Simulation summary

[DFT (LDA)] Nb2TaTe6H3 (space group Cm, #8) (remark: doubtful): effective mass of electrons = 0.38 m0
[DFT (r2SCAN)] Au2MgS4 (space group I41/a, #88) (remark: doubtful: two programs disagree under PBEsol): effective mass of electrons = 1.14 m0
[PET-OMat-S (machine-learned potential)] RbCa4P2As (space group P4/mmm): volume per atom = 34 Å³ per atom
[DFT (LDA)] SnZrS3Se (space group P3m1, #156): volume per atom = 22 Å³ per atom
[DFT-PBEsol] MoRu2Ag (space group P4/mmm): orientationally averaged ρλ figure of merit = 5.429 10⁻¹⁶ Ω m², ρ_0λ within the basal plane = 4.448 10⁻¹⁶ Ω m², ρλ along the c-axis = 9.715 10⁻¹⁶ Ω m², Poisson's ratio (Voigt–Reuss–Hill average) = 0.335, longitudinal wave velocity of the polycrystalline aggregate = 5.415 km s⁻¹, transverse elastic wave velocity in the polycrystal = 2.697 km s⁻¹
[DFT-PBEsol] ZrSe (space group Cmcm, #63): crystal density = 7.336 g/cm³, mean NN distance = 2.724 Å, length of lattice vector a = 3.470 Å, lattice parameter b = 6.020 Å, length of lattice vector c = 7.377 Å, minimum pair distance r_min around Zr sites = 2.724 Å
[DFT (r2SCAN)] PbSnZnBeSb4 (space group I-4, #82): E_f = 0.0 eV atom⁻¹
[DFT-PBEsol] ZnCu3Sc2 (space group P-3m1, #164) (remark: without LO-TO splitting): highest phonon wavenumber at q = 0 (without LO–TO splitting) = 254 cm-1
[r²SCAN+D3(BJ)] CdI2-type hafnium(IV) selenide: volume per atom = 25 Å³ per atom
[rSCAN] KCsAsH (space group P3m1, #156) (remark: doubtful: it includes the strain energy of another functional's geometry): E_f = -0.4 eV atom⁻¹
[M06-SX] chalcopyrite magnesium silicon diphosphide (space group I-42d, #122): calculated direct gap E_g,dir = 1.996 eV [expt.: band gap = 2.34 eV (chalcopyrite, UV-vis-NIR transmittance)]
[SevenNet-l3i5 (machine-learned potential)] LiLaOSe (space group P4/nmm, #129): softest optical mode frequency at q = 0 (negative if unstable) = 61.02 cm-1
[DFT-PBEsol] NiPd2 (space group I4/mmm, #139): longitudinal wave velocity of the polycrystalline aggregate = 5.218 km s⁻¹, transverse elastic wave velocity in the polycrystal = 2.593 km s⁻¹, θ_D^el = 365.8 K
[DFT (LDA)] PdCu4Sn (space group F-43m): electronic density of states near the Fermi level (within about 0.2 eV) = 0.477 states/eV per atom
[PBEsol+D3] K4HClBr2 (space group P2/m, #10), biaxial ε_∥ = +2.25%, (001) plane: volume per atom = 31 Å³ per atom
[DFT-PBEsol] TiW2Ta2 (space group P-1, #2): length of lattice vector a = 2.782 Å, lattice parameter b = 4.516 Å, length of lattice vector c = 6.986 Å, crystal density = 15.68 g/cm³, mean NN distance = 2.758 Å, average nearest-neighbor distance around Ti (CN = 8) = 2.790 Å
[hybrid DFT (HSE06)] Ti2Ru4NiAl3 (space group P4mm) (remark: doubtful: it includes the strain energy of another functional's geometry): E_f = -0.9 eV atom⁻¹
[DFT (r2SCAN)] MoNb (space group Imma, #74): electronic density of states near the Fermi level (within about 0.2 eV) = 0.568 states/eV per atom, Fermi velocity averaged over the Fermi surface = 6.797 10⁵ m/s, polycrystalline shear modulus in the Voigt-Reuss-Hill approximation = 80.67 GPa, Young's modulus (Voigt–Reuss–Hill average) = 216.0 GPa, energy relative to the CsCl-type phase = 6.57 meV per atom, Poisson's ratio (Voigt–Reuss–Hill average) = 0.339
[GLLB-SC] HfSiO4 (space group I41/amd), at 10 GPa: calculated direct gap E_g,dir = 9.357 eV
[DFT (r2SCAN)] NiTiSi4 (space group P4/mmm, #123), biaxial ε_∥ = +1.6%, (100) plane: volume per atom = 15 Å³ per atom
[PET-OMAD-S (machine-learned potential)] Ru2CuAl (space group P4/mmm): C44 = 149.6 GPa, Poisson's ratio (Voigt–Reuss–Hill average) = 0.322, longitudinal wave velocity of the polycrystalline aggregate = 5.908 km s⁻¹, transverse elastic wave velocity in the polycrystal = 3.026 km s⁻¹, θ_D^el = 431.9 K
[hybrid DFT (HSE06)] Ta4SiC (space group P2/m, #10): volume per atom = 16 Å³ per atom
[DFT-PBEsol] Sn2Cd3Te5 (space group C2/m, #12): electronic density of states near the Fermi level (within about 0.2 eV) = 0.220 states/eV per atom
[HSE06+D3(BJ)] Na2HOCl (space group P4mm): calculated VBM–CBM gap = 5.7 eV
[hybrid DFT (HSE06)] Zn2BePbS4 (space group P3m1, #156): calculated direct gap E_g,dir = 1.887 eV
[hybrid DFT (HSE06)] AlTiSc2O (space group P4/mmm, #123): bulk elastic modulus = 123 GPa
[DFT (r2SCAN)] Ru2ZrN3 (space group P4/mmm, #123): total magnetic moment per atom = 0.3 Bohr magnetons per atom
[DFT (r2SCAN)] CsBaSrO6I (space group R3): one-third of the trace of the high-frequency dielectric tensor = 3.111, directionally averaged long-wavelength refractive index = 1.764, birefringence (n_e − n_o) = -0.061
[DFT-PBEsol] Mg4Hg2SeTe5 (space group P3m1, #156), under uniaxial strain of +0.8% in the [11-20] direction: calculated VBM–CBM gap = 0.0 eV
[PET-MAD-S 1.6 (machine-learned potential)] ordered Zr0.5Hf0.5V2 (space group F-43m, #216) (remark: without LO-TO splitting): highest phonon wavenumber at q = 0 (without LO–TO splitting) = 167 cm-1
[PBEsol+DMFT] Mo3Co (space group Immm, #71), under uniaxial strain of +0.5% in the [001] direction: calculated VBM–CBM gap = 0.0 eV
[hybrid DFT (HSE06)] MoO3 (space group Pbcm): highest zone-center phonon frequency of the computed cell = 1055 cm-1